Compound  Space group  System  Theory  Result  observed
Ba2LaNbO6 (barium lanthanum niobium oxide)  Fm-3m, cubic  lattice fixed to that of Ba2LuNbO6  DFT (PBE)  Hill-averaged Poisson ratio 0.342; polycrystalline P-wave velocity 6.581 km/s; shear sound speed (polycrystalline) 3.229 km/s; θ_D from elastic constants 437.9 K  -
Sb  Pm-3m, cubic  -  r2SCAN meta-GGA  Hill-averaged Poisson ratio 0.312; polycrystalline P-wave velocity 3.813 km/s; shear sound speed (polycrystalline) 1.992 km/s; θ_D from elastic constants 215.0 K  Sb (R-3m): longitudinal speed of sound = 3.4 km/s; Sb (rhombohedral, R-3m): Poisson's ratio = 0.33 (polycrystal, derived from measured elastic moduli), Debye temperature = 201 K (mean characteristic temperature); Sb (α-As type, R-3m): transverse speed of sound = 1800 m/s
rocksalt ScAs  -  -  DFT (PBE)  Hill-averaged Poisson ratio 0.241; polycrystalline P-wave velocity 5.718 km/s; shear sound speed (polycrystalline) 3.340 km/s; θ_D from elastic constants 401.8 K  -
Ge-I  -  -  r2SCAN meta-GGA  Hill-averaged Poisson ratio 0.196; Vickers hardness predicted by an empirical model 8.170 GPa; polycrystalline P-wave velocity 5.210 km/s; shear sound speed (polycrystalline) 3.203 km/s; θ_D from elastic constants 370.7 K  Poisson's ratio = 0.278 (diamond cubic, 125 to 375 K), Knoop hardness = 7.65 GPa, longitudinal speed of sound = 5.18 km/s (293 K), transverse speed of sound = 3.18 km/s (298 K, quasi-isotropic), Debye temperature = 374 K
Ru3Pt  Pm-3m  -  DFT (PBEsol)  Hill-averaged Poisson ratio 0.242; polycrystalline P-wave velocity 6.380 km/s; shear sound speed (polycrystalline) 3.720 km/s; θ_D from elastic constants 513.4 K  -
cubic SrTiO3  -  initial space group: Pm-3m  DFT (PBEsol)  Hill-averaged Poisson ratio 0.238; polycrystalline P-wave velocity 8.139 km/s; shear sound speed (polycrystalline) 4.773 km/s; θ_D from elastic constants 691.5 K  Poisson's ratio = 0.226 (perovskite, cubic, 298 K, Hill average of single-crystal constants, ultrasonic pulse), longitudinal speed of sound = 8.03 km/s (perovskite, isotropic aggregate), transverse speed of sound = 4.778 km/s (perovskite, cubic, 298 K, Hill average of single-crystal constants, ultrasonic pulse), Debye temperature = 689.6 K (perovskite, 298 K, from elastic constants, from room-temperature elastic constants)
vacancy-ordered double perovskite Cs2SnBr6  Fm-3m, cubic  -  DFT-LDA  Hill-averaged Poisson ratio 0.290; polycrystalline P-wave velocity 2.635 km/s; shear sound speed (polycrystalline) 1.433 km/s; θ_D from elastic constants 150.1 K  -
cubic GaN  -  -  LAK  Hill-averaged Poisson ratio 0.278; Vickers hardness predicted by an empirical model 13.42 GPa; polycrystalline P-wave velocity 7.005 km/s; shear sound speed (polycrystalline) 3.883 km/s; θ_D from elastic constants 565.7 K  Knoop hardness = 1830 kgf/mm² (zincblende); GaN (P63mc): transverse speed of sound = 4.44 km/s (from the single-crystal elastic constants), Debye temperature = 600 K (298 K); GaN (wurtzite, P63mc): Poisson's ratio = 0.23, longitudinal speed of sound = 8 km/s
α-Sn  Fd-3m, cubic  -  r2SCAN meta-GGA  Hill-averaged Poisson ratio 0.256; Vickers hardness predicted by an empirical model 3.783 GPa; polycrystalline P-wave velocity 3.701 km/s; shear sound speed (polycrystalline) 2.121 km/s; θ_D from elastic constants 213.6 K  Debye temperature = 210 K (gray, calorimetric, low-temperature limit); Sn (I41/amd): Poisson's ratio = 0.33 (293 K, annealed), Vickers hardness = 5 kgf/mm² (typical value), transverse speed of sound = 1.67 km/s (293 K, isotropic solid); Sn (white, I41/amd): longitudinal speed of sound = 3.3 km/s (298 K)
rocksalt PbTe  -  -  DFT (PBE)  Hill-averaged Poisson ratio 0.236; polycrystalline P-wave velocity 2.988 km/s; shear sound speed (polycrystalline) 1.756 km/s; θ_D from elastic constants 176.7 K  Poisson's ratio = 0.27 (cubic, polycrystal, 293 K), longitudinal speed of sound = 2900 m/s (NaCl type), transverse speed of sound = 1600 m/s (NaCl type), Debye temperature = 125 K (cubic, single crystal)
TiPtSi (titanium platinum silicide)  F-43m, cubic  -  DFT (PBE)  Hill-averaged Poisson ratio 0.320; polycrystalline P-wave velocity 5.400 km/s; shear sound speed (polycrystalline) 2.781 km/s; θ_D from elastic constants 359.6 K  -
L12 HfAl3  -  -  DFT (PBE)  Hill-averaged Poisson ratio 0.248; polycrystalline P-wave velocity 5.467 km/s; shear sound speed (polycrystalline) 3.166 km/s; θ_D from elastic constants 406.1 K  -